At the PET-OMat-S (machine-learned potential) level, CoSc4 [I4/m, tetragonal] shows a formation enthalpy of -0.14 eV/atom.
According to GGA-PBEsol, a Ga dopant on an Au site (7-fold site) in Sn2Au4Sb [P2_1/m, monoclinic] (on 1 of 16 sublattice sites) has an electronic density of states near the Fermi level (within about 0.4 eV) of 0.436 states/eV per atom.
At the r²SCAN+rVV10 level, CaCo2P2 [I4/mmm] shows an electronic density of states near the Fermi level (within about 0.2 eV) of 0.453 states/eV per atom, a spin polarization around the Fermi energy of 22.82 % and a maximum local spin moment of 0.688 μB. Measurements on it find an ordered moment of 0.32 μB (for Co, by neutron diffraction, on a powder).
According to GGA-PBEsol, the (010) surface plane of HgCd5O6 [C2/m, monoclinic] (15.0 Å thick film) has a surface energy per unit area of 1.35 J m⁻².